{"formula": "germania", "sg": "P42/mnm", "case": "temperature: 300", "xc": "Boltzmann equation in PET-MAD, on a structure that the potential relaxed and DFT didn't", "ratio of coherences' conductivity κC to total lattice thermal conductivity at 300 K (Boltzmann equation, machine-learned force field) [%]": 0.69, "fractional four-phonon scattering rate Γ4/Γ_tot of heat-carrying phonons at 300 K from the Boltzmann transport equation (BTE) using an ML interatomic potential [%]": 2.6, "phonon mean free path at 50% cumulative lattice thermal conductivity at 300 K (BTE, machine-learning potential) [nm]": 53.0, "aa component of the lattice thermal conductivity tensor at 300 K (phonon Boltzmann equation, ML interatomic potential) [W/(m K)]": 37.16, "lattice thermal conductivity κb at 300 K from BTE calculations with an ML potential [W/(m K)]": 37.16, "lattice thermal conductivity along [001] at 300 K obtained by solving the BTE with MLIP force constants [W/(m K)]": 58.41, "experiment": "GeO2 (P42/mnm): thermal conductivity = 52.9 W/(m K) (film, 1100 nm, along c, 300 K, time-domain thermoreflectance)"}
{"formula": "ordered InAs0.25P0.75", "sg": "P-43m", "case": "temperature: 300", "xc": "Boltzmann equation in PET-MAD, on a structure that the potential relaxed and DFT didn't", "ratio of coherences' conductivity κC to total lattice thermal conductivity at 300 K (Boltzmann equation, machine-learned force field) [%]": 0.46, "fractional four-phonon scattering rate Γ4/Γ_tot of heat-carrying phonons at 300 K from the Boltzmann transport equation (BTE) using an ML interatomic potential [%]": 25.1, "phonon mean free path at 50% cumulative lattice thermal conductivity at 300 K (BTE, machine-learning potential) [nm]": 881.0, "aa component of the lattice thermal conductivity tensor at 300 K (phonon Boltzmann equation, ML interatomic potential) [W/(m K)]": 42.17, "lattice thermal conductivity κb at 300 K from BTE calculations with an ML potential [W/(m K)]": 42.17, "lattice thermal conductivity along [001] at 300 K obtained by solving the BTE with MLIP force constants [W/(m K)]": 42.17}
{"formula": "Be2 Cl6 Mg1", "sg": "Pbcn", "case": "temperature: 300", "xc": "Boltzmann equation in PET-MAD, on a structure that the potential relaxed and DFT didn't", "ratio of coherences' conductivity κC to total lattice thermal conductivity at 300 K (Boltzmann equation, machine-learned force field) [%]": 28.89, "fractional four-phonon scattering rate Γ4/Γ_tot of heat-carrying phonons at 300 K from the Boltzmann transport equation (BTE) using an ML interatomic potential [%]": 10.9, "phonon mean free path at 50% cumulative lattice thermal conductivity at 300 K (BTE, machine-learning potential) [nm]": 7.0, "aa component of the lattice thermal conductivity tensor at 300 K (phonon Boltzmann equation, ML interatomic potential) [W/(m K)]": 0.91, "lattice thermal conductivity κb at 300 K from BTE calculations with an ML potential [W/(m K)]": 0.97, "lattice thermal conductivity along [001] at 300 K obtained by solving the BTE with MLIP force constants [W/(m K)]": 1.51}
{"formula": "iron ditelluride", "sg": "Pa-3", "case": "temperature: 300, grain: 50", "xc": "Boltzmann equation in PET-MAD, on a structure that the potential relaxed and DFT didn't", "ratio of coherences' conductivity κC to total lattice thermal conductivity at 300 K (Boltzmann equation, machine-learned force field) [%]": 1.55, "fractional four-phonon scattering rate Γ4/Γ_tot of heat-carrying phonons at 300 K from the Boltzmann transport equation (BTE) using an ML interatomic potential [%]": 2.4, "phonon mean free path at 50% cumulative lattice thermal conductivity at 300 K (BTE, machine-learning potential) [nm]": 76.1, "aa component of the lattice thermal conductivity tensor at 300 K (phonon Boltzmann equation, ML interatomic potential) [W/(m K)]": 11.78, "lattice thermal conductivity κb at 300 K from BTE calculations with an ML potential [W/(m K)]": 11.78, "lattice thermal conductivity along [001] at 300 K obtained by solving the BTE with MLIP force constants [W/(m K)]": 11.78, "experiment": "FeTe2 (Pnnm): thermal conductivity = 3.36 W/(m K) (polycrystal, 300 K, measured total)"}
{"formula": "Cs1 K1 Mo1 N4 Ti1", "sg": "Pca21", "case": "temperature: 300", "xc": "Boltzmann equation in PET-MAD, on a structure that the potential relaxed and DFT didn't", "ratio of coherences' conductivity κC to total lattice thermal conductivity at 300 K (Boltzmann equation, machine-learned force field) [%]": 58.55, "fractional four-phonon scattering rate Γ4/Γ_tot of heat-carrying phonons at 300 K from the Boltzmann transport equation (BTE) using an ML interatomic potential [%]": 16.8, "phonon mean free path at 50% cumulative lattice thermal conductivity at 300 K (BTE, machine-learning potential) [nm]": 1.6, "aa component of the lattice thermal conductivity tensor at 300 K (phonon Boltzmann equation, ML interatomic potential) [W/(m K)]": 1.35, "lattice thermal conductivity κb at 300 K from BTE calculations with an ML potential [W/(m K)]": 1.38, "lattice thermal conductivity along [001] at 300 K obtained by solving the BTE with MLIP force constants [W/(m K)]": 1.31}
{"formula": "C3 Sc4", "sg": "I-43d", "case": "temperature: 300", "xc": "Boltzmann equation in PET-MAD, on a structure that the potential relaxed and DFT didn't", "ratio of coherences' conductivity κC to total lattice thermal conductivity at 300 K (Boltzmann equation, machine-learned force field) [%]": 7.50, "fractional four-phonon scattering rate Γ4/Γ_tot of heat-carrying phonons at 300 K from the Boltzmann transport equation (BTE) using an ML interatomic potential [%]": 10.1, "phonon mean free path at 50% cumulative lattice thermal conductivity at 300 K (BTE, machine-learning potential) [nm]": 19.7, "aa component of the lattice thermal conductivity tensor at 300 K (phonon Boltzmann equation, ML interatomic potential) [W/(m K)]": 11.06, "lattice thermal conductivity κb at 300 K from BTE calculations with an ML potential [W/(m K)]": 11.06, "lattice thermal conductivity along [001] at 300 K obtained by solving the BTE with MLIP force constants [W/(m K)]": 11.06}
{"formula": "Ag1 As4 Ga1 Si2", "sg": "I-4", "case": "temperature: 300, grain: 50", "xc": "Boltzmann equation in PET-MAD, on a structure that the potential relaxed and DFT didn't", "ratio of coherences' conductivity κC to total lattice thermal conductivity at 300 K (Boltzmann equation, machine-learned force field) [%]": 1.10, "fractional four-phonon scattering rate Γ4/Γ_tot of heat-carrying phonons at 300 K from the Boltzmann transport equation (BTE) using an ML interatomic potential [%]": 15.9, "phonon mean free path at 50% cumulative lattice thermal conductivity at 300 K (BTE, machine-learning potential) [nm]": 81.6, "aa component of the lattice thermal conductivity tensor at 300 K (phonon Boltzmann equation, ML interatomic potential) [W/(m K)]": 7.84, "lattice thermal conductivity κb at 300 K from BTE calculations with an ML potential [W/(m K)]": 7.84, "lattice thermal conductivity along [001] at 300 K obtained by solving the BTE with MLIP force constants [W/(m K)]": 5.41}
{"formula": "Na1 Sn1 Te3 Y1", "sg": "Imm2", "case": "temperature: 300", "xc": "Boltzmann equation in PET-MAD, on a structure that the potential relaxed and DFT didn't", "ratio of coherences' conductivity κC to total lattice thermal conductivity at 300 K (Boltzmann equation, machine-learned force field) [%]": 11.67, "fractional four-phonon scattering rate Γ4/Γ_tot of heat-carrying phonons at 300 K from the Boltzmann transport equation (BTE) using an ML interatomic potential [%]": 17.2, "phonon mean free path at 50% cumulative lattice thermal conductivity at 300 K (BTE, machine-learning potential) [nm]": 7.4, "aa component of the lattice thermal conductivity tensor at 300 K (phonon Boltzmann equation, ML interatomic potential) [W/(m K)]": 1.02, "lattice thermal conductivity κb at 300 K from BTE calculations with an ML potential [W/(m K)]": 2.29, "lattice thermal conductivity along [001] at 300 K obtained by solving the BTE with MLIP force constants [W/(m K)]": 0.68}
{"formula": "LaVO4", "sg": "P21/c", "case": "temperature: 300", "xc": "Boltzmann equation in PET-MAD, on a structure that the potential relaxed and DFT didn't", "ratio of coherences' conductivity κC to total lattice thermal conductivity at 300 K (Boltzmann equation, machine-learned force field) [%]": 21.82, "fractional four-phonon scattering rate Γ4/Γ_tot of heat-carrying phonons at 300 K from the Boltzmann transport equation (BTE) using an ML interatomic potential [%]": 6.8, "phonon mean free path at 50% cumulative lattice thermal conductivity at 300 K (BTE, machine-learning potential) [nm]": 7.2, "aa component of the lattice thermal conductivity tensor at 300 K (phonon Boltzmann equation, ML interatomic potential) [W/(m K)]": 1.98, "lattice thermal conductivity κb at 300 K from BTE calculations with an ML potential [W/(m K)]": 1.83, "lattice thermal conductivity along [001] at 300 K obtained by solving the BTE with MLIP force constants [W/(m K)]": 2.25}
{"formula": "Ga1 H1 Sn1 Sr1", "sg": "P3m1", "case": "temperature: 300", "xc": "Boltzmann equation in PET-MAD, on a structure that the potential relaxed and DFT didn't", "ratio of coherences' conductivity κC to total lattice thermal conductivity at 300 K (Boltzmann equation, machine-learned force field) [%]": 1.78, "fractional four-phonon scattering rate Γ4/Γ_tot of heat-carrying phonons at 300 K from the Boltzmann transport equation (BTE) using an ML interatomic potential [%]": 16.4, "phonon mean free path at 50% cumulative lattice thermal conductivity at 300 K (BTE, machine-learning potential) [nm]": 20.6, "aa component of the lattice thermal conductivity tensor at 300 K (phonon Boltzmann equation, ML interatomic potential) [W/(m K)]": 6.29, "lattice thermal conductivity κb at 300 K from BTE calculations with an ML potential [W/(m K)]": 6.29, "lattice thermal conductivity along [001] at 300 K obtained by solving the BTE with MLIP force constants [W/(m K)]": 3.98}
{"formula": "iron trifluoride", "sg": "R-3c", "case": "temperature: 300", "xc": "Boltzmann equation in PET-OMat, on a structure that the potential relaxed and DFT didn't", "ratio of coherences' conductivity κC to total lattice thermal conductivity at 300 K (Boltzmann equation, machine-learned force field) [%]": 8.09, "fractional four-phonon scattering rate Γ4/Γ_tot of heat-carrying phonons at 300 K from the Boltzmann transport equation (BTE) using an ML interatomic potential [%]": 11.7, "phonon mean free path at 50% cumulative lattice thermal conductivity at 300 K (BTE, machine-learning potential) [nm]": 8.6, "aa component of the lattice thermal conductivity tensor at 300 K (phonon Boltzmann equation, ML interatomic potential) [W/(m K)]": 5.31, "lattice thermal conductivity κb at 300 K from BTE calculations with an ML potential [W/(m K)]": 5.31, "lattice thermal conductivity along [001] at 300 K obtained by solving the BTE with MLIP force constants [W/(m K)]": 7.62}
{"formula": "Al1 Mg1 Na1 P2", "sg": "P3m1", "case": "temperature: 300", "xc": "Boltzmann equation in PET-MAD, on a structure that the potential relaxed and DFT didn't", "ratio of coherences' conductivity κC to total lattice thermal conductivity at 300 K (Boltzmann equation, machine-learned force field) [%]": 1.87, "fractional four-phonon scattering rate Γ4/Γ_tot of heat-carrying phonons at 300 K from the Boltzmann transport equation (BTE) using an ML interatomic potential [%]": 12.8, "phonon mean free path at 50% cumulative lattice thermal conductivity at 300 K (BTE, machine-learning potential) [nm]": 19.4, "aa component of the lattice thermal conductivity tensor at 300 K (phonon Boltzmann equation, ML interatomic potential) [W/(m K)]": 7.03, "lattice thermal conductivity κb at 300 K from BTE calculations with an ML potential [W/(m K)]": 7.03, "lattice thermal conductivity along [001] at 300 K obtained by solving the BTE with MLIP force constants [W/(m K)]": 1.68}